First-principles data

AlB2-type manganese diboride, +1.12% [1-100]/[0001] shear strain by r²SCAN → net moment 0.00 μB per atom [experiment: unstrained MnB2 (AlB2 type, P6/mmm): saturation moment per atom 0.0833 μB (bulk magnetic measurements)]
La2BiTe (space group Cmme), -0.75% (001) biaxial strain by HSE → density of states within about 0.4 eV of the Fermi level 0.399 states/eV per atom, energy relative to the unstrained cell 1.301 meV/atom, mean in-plane stress, positive in tension -0.781 GPa
W2Co3Al (space group P4/mmm) by TM → energy of formation -0.16 eV per atom
As2SSe2 (space group R-3m), at 2 GPa by MN12-L → calculated smallest direct gap 0.655 eV
BaAg2SiS3Se (space group P2_1) by HSE → volume 24.1 Å³ per atom
As4S3Te3, 2D sheet, ε_biax = -3% in plane by HSE06@PBE → calculated band gap 1.11 eV
Cs3RbOI2 (space group Immm), under biaxial strain of +2% in the (001) plane, other dimensions fixed by r²SCAN → calculated smallest direct gap 1.280 eV
Ba5Bi2OSe (space group P4/mmm), lattice fixed to that of Ba5Bi2OTe by M06-SX → calculated band gap 0.98 eV
MgCdSc3Ag (space group I4/mmm), -2% biaxial strain in the (110) plane by GGA-PBEsol → density of states within about 0.4 eV of the Fermi level 1.013 states/eV per atom, energy relative to the unstrained cell 4.839 meV/atom, mean in-plane stress, positive in tension -1.600 GPa
ZrScTi2V2Ru2 (space group P-4m2) by r²SCAN → density of states within about 0.4 eV of the Fermi level 0.537 states/eV per atom, largest spin moment on one atom 2.429 μB
Sn4SeS3 (space group Pm), -3.6% (010) biaxial strain by HSE → volume 24.2 Å³ per atom
Rb3KHg2Pb2 (space group Pm) by PET-OMAD-S (machine-learned potential) (remark: without LO-TO splitting) → top optical phonon 134 cm⁻¹
TiPdNi2Ge2 (space group P4mm) by HSE → elastic constant C13 120.7 GPa, elastic constant C33 262.1 GPa, elastic constant C44 32.10 GPa, largest spin moment on one atom 0.769 μB, Poisson's ratio (Hill average) 0.353, longitudinal speed of sound in a polycrystal 5.181 km/s
Mo3Cr2 (space group P4/mmm) by BLYP (remark: doubtful: it includes the strain energy of another functional's geometry) → energy of formation 0.12 eV per atom
Au7Ag2 (space group P-31m) by EAM (force field) → volume 16.9 Å³ per atom
CdI2-type silicon disulfide by optB88-vdW → calculated smallest direct gap 2.036 eV
SrNiPt3S5O3 (space group Cm) by r²SCAN → volume 20.0 Å³ per atom
K5CuBi2 (space group R-3m) by GGA-PBEsol → volume 36.6 Å³ per atom
OsIn3 (space group P4_2/mnm) by r²SCAN+rVV10 → mean electron mass 0.55 electron masses
α-CF4 (space group C2/c) by PET-OMat-S+D3(BJ) (machine-learned potential) → volume 13.8 Å³ per atom [experiment: volume 13.28 Å³/atom (diffraction)]
C18H12AgS12 (space group P-1) by HSE06+D3(BJ) (remark: without LO-TO splitting) → top optical phonon 3141 cm⁻¹
AsAlNSb (space group P3m1) by GGA-PBEsol → volume 20.4 Å³ per atom
Ti2SeS (space group P-3m1) by MACE-MPA-0 (machine-learned potential) → energy of formation -1.26 eV per atom
Cs2FeSe2 (space group Ibam) by HSE (remark: doubtful: the run may have ended in a false, metastable or unconverged electronic or spin state) → calculated band gap 0.41 eV